Calculated properties

| compound | space group | case | functional | remark | highest Γ-point phonon frequency [cm^-1] | measured |
|---|---|---|---|---|---|---|
| CdHg₂S₅SeZn₃ | Cm | - | Stillinger-Weber (force field) | without LO-TO splitting | 448 | - |
| 1T-TaS2 | P-3m1 | +2.4% uniaxial strain along [11-20] | HSE06+D3(BJ) | without LO-TO splitting | 396 | unstrained TaS2 (2H, P63/mmc): highest zone-centre phonon = 404 cm⁻¹ (single crystal, 300 K, Raman spectroscopy) |